Task: estimate the MACE-MPA-0 (machine-learned potential) result for B2 MnHg (-3% biaxial strain in the (111) plane).
Answer: E_strain 17.50 meV/atom and mean in-plane normal stress in the tension-positive convention -5.231 GPa

Q: What does DFT-PBEsol give for 10H-ZnS (started as P63mc)?
A: The calculated band gap Eg is 2.1 eV.
As measured, ZnS (phase not stated) has a band gap of 3.66 eV (300 K).

Task: estimate the LDA (VWN) result for CdNiO₂ (R-3m, rhombohedral).
Answer: average Fermi velocity 2.258 10⁵ m/s and largest local magnetic moment (spin contribution) 1.445 μB

Q: What does DFT-PBEsol give for LaScTa₂O₈ (Cm, monoclinic) (+0.75% biaxial strain in the (001) plane)?
A: The cell volume per atom is 13 Å³/atom.

Task: estimate the DFT-PBE result for GaInN₂ (Pm, monoclinic).
Answer: calculated band gap Eg 0.5 eV
As measured, In0.5Ga0.5N (alloy, wurtzite, P63mc) has a band gap of 1.75 eV (film, 295 K, optical absorption).

Task: estimate the MACE-MPA-0 (machine-learned potential) result for TiTaCu₂ (Fm-3m, cubic).
Answer: cell volume per atom 15 Å³/atom

Task: estimate the WC result for KPbCl3 (Pm-3m).
Answer: CBM effective mass 0.26 m0

Q: What does PET-OMAD-S (machine-learned potential) give for L10 NiZn?
A: The C44 is 110.8 GPa, the polycrystalline Poisson's ratio ν (Hill average) is 0.299, the longitudinal acoustic velocity (polycrystalline average) is 5.385 km/s, the S-wave velocity of the polycrystalline material is 2.883 km/s and the θD from elastic constants is 424.9 K.

Q: What does MS2 give for NaLaHfSnO₆ (I-4, tetragonal) (+1.6% uniaxial strain along [110]) (remark: doubtful)?
A: The direction-averaged hole mass mh (harmonic mean) is 1.790 m0.

Task: estimate the DFT-PBE result for InCu₇O₄ (C2/m, monoclinic) (+2.25% biaxial strain in the (001) plane).
Answer: E_strain 1.317 meV/atom and mean in-plane normal stress in the tension-positive convention 0.805 GPa

Q: What does r2SCAN+rVV10 give for GeBi₃SbTe₇ (P3m1, trigonal) (+2.4% biaxial strain in the (0001) plane, other dimensions held)?
A: The CBM effective mass is 0.15 m0.

Q: What does PET-OMat-S (machine-learned potential) give for trigonal Te (P3121) (remark: doubtful: it relaxed to a cell whose proportions differ from the given one's by over 8%)?
A: The softest optical mode frequency at q = 0 (negative if unstable) is 78.48 cm-1.